ZnCd3Hg2S6 (zinc cadmium mercury sulfide) in P1
functional: LDA
remark: doubtful: it includes the strain energy of another functional's geometry
energy of formation: -0.56 eV/atom

Zr3Co2PdAl3 in P-62m
functional: vdW-DF-cx
remark: doubtful: it includes the strain energy of another functional's geometry
energy of formation: -0.65 eV/atom

Co3Ni in Pmmn
functional: TM
remark: doubtful: it includes the strain energy of another functional's geometry
energy of formation: -0.03 eV/atom

Cs4CrSeS3 in Cm
functional: GGA-PBEsol
energy of formation: -1.00 eV/atom

ZnHg4SeTe4 in P1
functional: PET-OMat-S+D3(BJ) (machine-learned potential)
energy of formation: -0.16 eV/atom

intermetallic Mg3TiNi4 in P4/mmm
functional: HSE
remark: doubtful: it includes the strain energy of another functional's geometry
energy of formation: -0.24 eV/atom

CrB-type HfAl in Cmcm
functional: GGA-PBEsol
energy of formation: -0.41 eV/atom
experiment: formation enthalpy -79.79 kJ/mol (direct synthesis calorimetry)

intermetallic Sc5RhAu4 in P4/mmm
functional: HSE
remark: doubtful: it includes the strain energy of another functional's geometry
energy of formation: -0.91 eV/atom